We ran PET-OMAD-S (machine-learned potential) on GaAlSb2 (R3m) (remark: without LO-TO splitting) and found that its top zone-centre optical mode is 315 cm-1.
We ran GGA-PBE on KAu3S2 (C2/m) (+1.5% strain applied along the [001] axis) (remark: doubtful: it relaxed to a cell whose proportions differ from the given one's by over 8%) and found that its electron effective mass m* is 0.37 m0.
We ran GGA-PBE on CrIr3 (Pm-3m) and found that its net magnetic moment μ is 0.29 μB per atom.
When Cd2HgZnSe4 (Cm) ((001)-plane biaxial strain: -1%) is calculated with Stillinger-Weber (force field), the total energy per atom referenced to zero strain is 1.657 meV/atom and the avg. in-plane stress (+ = tension) is -1.004 GPa.
We ran r²SCAN on NaAuHg (P-6m2) and found that its near-Fermi-level density of states (DOS, window half-width ≈ 0.2 eV) is 0.294 states/eV per atom and its mean Fermi velocity ⟨v_F⟩ is 9.876 10⁵ m/s.
When BiIn2GaSe6 (R3) is calculated with SevenNet-0 (machine-learned potential), the bulk modulus B_0 is 48 GPa.
When SnSiO4 (Cmmm) (at 6 gigapascals) is calculated with PW91, the electron effective mass m* is 0.28 m0.
We ran HSE on MgZnSi2O6 (R3) and found that its calculated minimum direct energy gap is 7.075 eV.
We ran GGA-PBE on LiLa2RuO6 (P21/c) (-0.75% biaxial strain in the (010) plane) and found that its distance from ruthenium to the furthest atom in its first coordination sphere is 1.981 Å and its out-of-plane strain normal to (010) is 0.993 %.
When Mn3Co6Zn2Sb (P-3m1) is calculated with GGA-PBE, the formation enthalpy is -0.04 eV atom⁻¹.
When ScYAl2O6 (Fm-3m) is calculated with MACE-MPA-0 (machine-learned potential), the lowest q = 0 optical phonon frequency ν_opt (minus sign if imaginary) is -331.7 cm-1.
We ran BLYP on TiGeO4 (F-43m) (at 6 gigapascals) (remark: without LO-TO splitting) and found that its top zone-centre optical mode is 1072 cm-1.
When SnSi3Ge4 (Cm) (Cm chemical order, 38% hetero-pairs) is calculated with GGA-PBE, the density ρ is 4.300 g cm⁻³, the average nearest-neighbor distance ⟨d_NN⟩ is 2.451 Å, the lattice parameter a is 26.69 Å, the unit-cell edge length b is 4.065 Å, the c-axis lattice parameter is 7.056 Å and the lattice angle β of the conventional cell is 95.23 deg.
When Cd3B2Pb3C2 (P-6m2) (at 16 GPa) is calculated with revPBE, the near-Fermi-level density of states (DOS, window half-width ≈ 0.2 eV) is 0.317 states/eV per atom.
In the lab, In3P2Sb (alloy, F-43m) shows a highest zone-centre phonon of 295 cm⁻¹ (film, room-temperature Raman scattering). We ran GGA-PBE on In3P2Sb (P3m1) (remark: without LO-TO splitting) and found that its top zone-centre optical mode is 294 cm-1.
We ran GGA-PBEsol on YSc2InN4 (I-4m2) (-2% uniaxial strain along [110]) and found that its total energy per atom referenced to zero strain is 5.134 meV/atom and its uniaxial normal stress (compression negative) is -6.555 GPa.
We ran MACE-MPA-0+D3(BJ) (machine-learned potential) on CsPbFBr2 (P4/mmm) (-2.25% uniaxial strain along [110]) and found that its average volume per atom is 35.3 Å³/atom.
When NbMoO4 (Cmmm) is calculated with GGA-PBE, the average volume per atom is 11.6 Å³/atom.
We ran PET-OMat-S (machine-learned potential) on Mg5S2Se3 (I-4m2) and found that its elastic constant C44 is 23.58 GPa, its ν_H is 0.348, its polycrystalline P-wave velocity is 5.069 km/s, its transverse elastic wave velocity in the polycrystal is 2.449 km/s and its elastic-constant Debye temperature T_D is 278.9 K.
In experiments on ScN (rock-salt, Fm-3m), the smallest direct gap is 2.1 eV. When zinc-blende ScN is calculated with GGA-PBEsol, the calculated minimum direct energy gap is 2.349 eV.
We ran GGA-PBE on Pb2ZrNbO6 (R3m) and found that its density ρ is 8.097 g cm⁻³, its average nearest-neighbor distance ⟨d_NN⟩ is 2.146 Å, its lattice parameter a is 5.836 Å, its c-axis lattice parameter is 14.49 Å and its d_min(Pb–any atom) is 2.582 Å.
We ran HSE on InAl3N4 (P3m1) (at 6 gigapascals) and found that its calculated energy band gap is 2.63 eV.
When TiMo2ReS8 (P-6m2) (+1.5% shear strain between [11-20] and [1-100]) is calculated with rev-vdW-DF2, the total energy per atom referenced to zero strain is 0.545 meV/atom and the shearing stress (τ) is 0.669 GPa.
We ran WC on TaNbP2 (P3m1) and found that its near-Fermi-level density of states (DOS, window half-width ≈ 0.4 eV) is 0.540 states/eV per atom.